Calculated properties

Ge2 Pd1 Pt1 in Pmn21, orthorhombic was studied in PET-MAD-S 1.6 (machine-learned potential), where its Hill-averaged shear modulus GH equals 53.77 GPa, its isotropic Young's modulus in the Voigt–Reuss–Hill (VRH) scheme equals 141.8 GPa, its maximum zone-centre phonon frequency ω_max of the modelled cell equals 236.1 cm-1, its excess enthalpy over a mechanical mixture of Pnma PtGe and Pnma PdGe equals -18.90 meV atom⁻¹, its Poisson's ratio (Voigt–Reuss–Hill average) equals 0.319 and its polycrystalline longitudinal elastic wave velocity vl equals 4.213 km/s. Ni1 O6 Ta2 in C2/m, monoclinic was studied in PBEsol, where its magnetic moment per atom equals 0.2 μB per atom. Within HSE06, As1 Au1 Pb1 in P3m1, trigonal (same cell size and shape as AuSnAs) is found to have a density of states within about 0.2 eV of the Fermi energy of 0.388 states/eV per atom and a Fermi-surface average of vF of 11.13 10⁵ m/s. Au2 Hf1 Ti1 in P4mm, tetragonal (at a pressure of 5 GPa) was studied in PBEsol, where its frequency of the lowest Γ-point optical mode (negative values denote imaginary frequencies) equals 107.0 cm-1. TaPt2 in Cmcm was studied in WC, where its volume per atom equals 16 Å3/atom. Experiment gives TaPt2 (Cmcm) a volume of 15.90 Å³/atom (diffraction). Within PBEsol, B2 CoGa ([001]–[110] shear strain: +4.5%) is found to have a frequency of the lowest Γ-point optical mode (negative values denote imaginary frequencies) of 215.9 cm-1. GaAl3Sb3As in R3m was studied in PBEsol, where its E_form equals -0.2 eV/atom. C1 Co1 N2 in P63/mmc, hexagonal (-3% (0001) biaxial strain) was studied in r2SCAN+rVV10, where its volume per atom equals 8 Å3/atom. Within LDA, Ca1 Sr2 Te3 in P-3m1, trigonal (remark: doubtful: it includes the strain energy of another functional's geometry) is found to have an E_form of -1.7 eV/atom. Within PBEsol, Ga2AlN2P in P3m1 is found to have a volume per atom of 14 Å3/atom. Within HSE06, Fe2Co3Pt in P4mm (remark: doubtful: the cell isn't fully relaxed) is found to have a density of states within about 0.2 eV of the Fermi energy of 0.449 states/eV per atom, a degree of spin polarisation around EF of -49.37 % and a largest local magnetic moment (spin contribution) of 3.394 μB. Ca2 Pt1 Rh3 in R-3m, rhombohedral was studied in PBEsol, where its bulk resistivity at room temperature equals 25 μΩ cm. Within PBEsol, Ge2 Pt4 Zn1 in P4/mmm, tetragonal is found to have an E_form of -0.3 eV/atom. Al1 Cu1 O2 in R-3m, rhombohedral was studied in RPA@r2SCAN, where its E_form equals -2.1 eV/atom. Within TASK, Pd1 Se2 in P21/c, monoclinic (+1% (001) biaxial strain) is found to have a calculated bandgap of 0.0 eV. Measurements on unstrained Pd1 Se2 (Pbca) find a band gap of 0.4 eV (thermal gap). Within r2SCAN, Ag1 Ge1 La1 Sr1 in F-43m, cubic is found to have a volume per atom of 28 Å3/atom. B2 Fe1 Ir1 Sr1 in I-4m2, tetragonal was studied in HSE06 (remark: doubtful), where its frequency of the lowest Γ-point optical mode (negative values denote imaginary frequencies) equals 88.44 cm-1. Within DD-r2SCANH, Cd1 Pb3 S2 Se2 in R3m, rhombohedral is found to have a calculated lowest direct band-gap energy E_dir of 1.118 eV. Within HSE06, Nb5 W3 in R32, rhombohedral is found to have an E_form of 0.2 eV/atom. I1 K2 O6 Y1 in Fm-3m, cubic (+3% (001) biaxial strain) was studied in HSE06, where its calculated bandgap equals 4.0 eV. Within r2SCAN, GdGaAl3 in I4mm is found to have a magnetic moment per atom of 1.5 μB per atom. Bi1 I6 Rh1 in C2, monoclinic (-0.75% uniaxial strain parallel to [100]) was studied in r2SCAN+D3(BJ), where its first-shell I bond distance (max.) equals 3.051 angstrom and its average transverse strain equals 0.182 %. rock salt CdSe (+1.2% (110) biaxial strain) was studied in PET-MAD-S 1.6 (machine-learned potential), where its strain energy equals 1.994 meV atom⁻¹ and its average in-plane stress (tensile positive) equals 1.222 GPa. Within LDA, Ga1 Li1 Se2 in P3m1, trigonal is found to have an E_form of -0.8 eV/atom.